Simulation summary

AuCu3-type YSn3 (Pm-3m), neutral Sn interstitial, 32-atom cell | DFT (r2SCAN) | maximum host-atom displacement 0.539 Å
ordered MoS₁.₅Se₀.₅ (Cm), freestanding sheet, 2-layer | HSE06@PBE (remark: doubtful) | electron affinity (EA) 4.27 eV
BiSbSe2Te (R3m), sheet, 2 layers | PBE+D3(BJ) | mean nearest-neighbour distance 2.903 Å | thickness between the outermost atoms 16.87 Å | average layer spacing d_avg 9.647 Å
In4P2AsSb (Pmm2) | DFT (LDA) | mean atomic volume 27.6 A^3/atom
Ag₂HfS₆W (R3), neutral hafnium-on-silver antisite defect (6-fold site), vs. pure elements, 30 atoms/cell | DFT (LDA) (remark: doubtful: it includes the strain energy of another functional's geometry) | E_form -4.38 eV
Ga₂Se₄Zn (I4̄), antimony substituting for zinc, 1-in-5 doping, with +3% equibiaxial strain parallel to (001) | hybrid DFT (HSE06) (remark: doubtful) | total spin moment per cell 1 μ_B
GaAl7 (Cmmm), neutral Al vacancy (next to 11 Al and 1 Ga), 32-atom cell, Ga-rich | DFT (PBEsol) | E_form 0.76 eV
TiWCo4 (P-6m2) | EAM (force field) | Voigt–Reuss–Hill shear modulus 66.00 GPa | E_Hill 177.4 GPa | C11 292.9 GPa | C12 142.2 GPa | C13 134.8 GPa | C33 296.6 GPa
ordered Mg₀.₂₅Cd₀.₂₅Zn₀.₅O (I4/mmm) | DFT (PBEsol) | D_calc 6.490 g/cm^3 | mean nearest-neighbour distance 2.130 Å | lattice parameter a 4.405 Å | unit-cell edge length c 8.743 Å | Mg–neighbour distance averaged over the 6 closest atoms 2.145 Å | Cd–neighbour distance averaged over the 6 closest atoms 2.248 Å
GeSiO4 (C2221), Sb substituting for Ge, 1 in 4 | DFT (LDA) | total spin moment per cell 1 μ_B | maximum local spin moment 0.459 μ_B
Al₂O₅Zr (Cmcm) | DFT (PBEsol) | vt (polycrystal) 4.317 km/s | Debye characteristic temperature from elastic data 642.9 K
GeBi2Te4, I substituting for Te (3-fold site) in a sheet, 1 in 16 | DFT (PBE) | energy of substitution 0.20 eV
ordered Ga₀.₇₅Al₀.₂₅N(010) slab (Cm), 7.9 Å thick | HSE06@PBE | computed energy band gap 3.34 eV [measured: Ga0.75Al0.25N (alloy, amorphous): optical gap = 4.1 eV (film, from transmission cutoff near 300 nm, UV-visible transmission)]
cubic perovskite BaO₃Ti | rigid-ion Morse (force field) | mean atomic volume 12.8 A^3/atom [measured: volume = 12.86 Å³/atom (diffraction)]
GePdPtSi (Pmc2₁) | PET-MAD-S 1.6 (machine-learned potential) | lowest ω_opt(Γ) (< 0 if imaginary) 39.55 cm-1
1T-LiS₂Ti(101̄0) slab, 14.7 Å thick | DFT (PBE) | mean density of states in a window of roughly ±0.2 eV centred on EF 0.515 states/eV per atom
Sb₂SeTe₂ (R3̄m), freestanding sheet, 3-layer | HSEsol | computed smallest valence-to-conduction band gap at the same k-point 0.581 eV [measured: bulk Sb2SeTe2 (alloy, R-3m): band gap = 0.38 eV (4.2 K, infrared transmission)]
8H-SiC (P63mc), Ga substituting for Si (site 3 of 4), 12.5% Ga | DFT (r2SCAN) | computed widest band gap in the vicinity of the Fermi level 0.776 eV | computed E_LUMO − E_HOMO 0.000 eV [measured: undoped SiC (8H, P63mc): band gap = 2.86 eV (indirect, exciton gap)]
CGePb₂(101̄0) slab (P6₃mc), 3.6 Å thick | DFT (PBE) | mean nearest-neighbour distance 2.365 Å | film thickness t from the outermost nuclear positions 3.313 Å | shortest nearest-neighbor distance 2.184 Å
CrFeSeTe(112̄0) slab (P3m1), 5.8 Å thick | DFT (PBEsol) | WF 4.79 eV
PdPtSi₂(100) slab (Pmn2₁), 10.6 Å thick | DFT (PBE) | computed energy band gap 0.00 eV
Cd3Zn3TeS2Se3 (P31m), (10-10) surface, 18.9 Å film | DFT (r2SCAN) | electron affinity (EA) 4.01 eV
ordered HgSe₀.₄Te₀.₆ (R3m) | PET-MAD-S 1.6 (machine-learned potential) (remark: without LO-TO splitting) | maximum zone-center phonon frequency (no LO-TO splitting) 160 cm-1
full-Heusler NbFe2Al (Fm-3m), (110) surface, 4.2 Å film | DFT (r2SCAN) (remark: doubtful) | WF 4.48 eV